Calculated properties

DFT-PBEsol run on monoclinic VTi₂CN₂ [C2/m], ordered Immm structure finished: unit-cell edge length a = 5.104 Å, lattice parameter b = 8.924 Å, cell parameter along the c axis = 2.969 Å, mass per unit volume = 5.634 g/cc, average distance from each atom to its closest neighbor = 2.077 Å
revPBE run on Ga₂TeSe, sheet, +3% in-plane biaxial strain (remark: without LO-TO splitting) finished: highest-frequency Γ mode without LO–TO splitting = 263 cm^-1
DFT-PBEsol run on rhombohedral Ge₅SiN₈ [R3̄m] finished: elastic tensor component C13 = 83.19 GPa, elastic tensor component C33 = 562.9 GPa, elastic tensor component C44 = 156.3 GPa, VRH Poisson's ratio = 0.205, estimated Vickers hardness (empirical correlation) = 27.08 GPa, longitudinal sound velocity vl (polycrystalline) = 8.845 km/s
GFN1-xTB (tight binding) run on trigonal MoTiS₂Se₂ [P3m1] (remark: doubtful: it relaxed to a cell whose proportions differ from the given one's by over 8%) finished: V/N = 18.6 Å³/atom
MACE-MPA-0 (machine-learned potential) run on cubic Mn₂PtRu [F4̄3m] (remark: not the ground state) finished: formation energy = 0.13 eV/atom
DFT-PBE run on trigonal Mg₂CdSeTe₂ [P3m1] finished: formation energy = -0.84 eV/atom
DFT-PBE run on orthorhombic distrontium silicide finished: V/N = 33.5 Å³/atom [measured: volume = 33.35 Å³/atom (diffraction)]
DFT (LDA) run on IrPt2 [Immm], +3% biaxial strain in the (001) plane (remark: doubtful: the average over energy may be far from the value at the Fermi level itself, and can even change the other way) finished: DOS within ~0.2 eV of EF = 1.767 states/eV per atom
DFT-PBEsol run on rhombohedral Co₃PtSiS₂ [R3̄m], at 5 GPa finished: ΔV/V0 = -3.506 %
PET-MAD-S 1.6 (machine-learned potential) run on rhombohedral AlB₄N₅ [R3m], (101̄0) plane strained biaxially by +2% finished: E_strained − E_unstrained = 13.36 meV per atom, average in-plane normal stress (+ tensile, − compressive) = 15.16 GPa
DFT-PBE run on cubic ScLiTl₂F₆ [Fm3̄m], at 6 GPa finished: calculated electronic band gap = 4.31 eV
DFT-PBE run on tetragonal GaSc₅N₆ [P4/mmm] (remark: doubtful: so small a gap may close between the k-points) finished: calculated electronic band gap = 0.05 eV